Task: estimate the HSE result for BiOsO₄ (P-1).
Answer: average volume per atom 14.8 Å3/atom

Task: estimate the r2SCANh result for K2NiF4-type Sr₂CrO₄.
Answer: theoretical electronic band gap 1.31 eV
Experiment gives Sr2CrO4 (I4/mmm) a band gap of 0.3 eV (film, in-plane optical conductivity).

Q: What does r2SCAN+U give for MnV4O5 (Cmcm)?
A: The average volume per atom is 10.2 Å3/atom.

Q: What does r2SCAN+DMFT at 600 K with a fixed double counting, paramagnetic give for Mn₁₈Be₈AlSi₂₇ (P4mm) (double counting: fixed, bands: r2scan, kelvin: 600)?
A: The DMFT-calculated electronic gap of the paramagnet is 0.0 eV, the DFT+DMFT mass enhancement factor is 1.24, the DMFT-calculated electronic heat capacity coefficient per f.u. is 36.4 mJ/(mol K²), the largest screened local moment along one axis from paramagnetic DMFT is 0.16 μ_B and the largest instantaneous local magnetic moment along one axis from DMFT is 1.72 μ_B.

Task: estimate the DD-RSH-CAM with spin-orbit coupling result for magnesium selenide (P-43m).
Answer: theoretical DD-RSH-CAM minimum direct gap minus fundamental gap 0.00 eV

Q: What does r²SCAN give for AlB₃C₃ (R-3c)?
A: The ΔH_f is -0.03 eV/atom.

Q: What does PBEsol+DMFT at 600 K with a fixed double counting give for Pt₂NiIn (P4/mmm) (double counting: fixed, kelvin: 600)?
A: The magnetic-ion share of the DMFT DOS at the gap edge where that share is smaller (0 if gapless or if a wide band sets the gap) is 0.00 %.

Task: estimate the r2SCAN+rVV10 result for Pb₅O₄ (Pbcm).
Answer: ρ_calc 9.87 g/cm3, energy relative to competing phases 18 meV atom⁻¹, atomisation energy per atom 4.10 eV/atom and DOS(E_F) 0.07 per eV per atom

Q: What does r²SCAN give for LiPdAg4 (C2/m)?
A: The average volume per atom is 16.3 Å3/atom.

Task: estimate the r²SCAN result for YFe₅P₃ (Pnma).
Answer: magnetic moment 0.00 μB per atom

Q: What does r²SCAN give for a Fe₃Sb(11-20) slab (P6₃/mmc)?
A: The work function Φ is 4.25 eV.

Task: estimate the r²SCAN result for AlNb₃O₆ (R-3).
Answer: DOS(E_F) 0.086 per eV per atom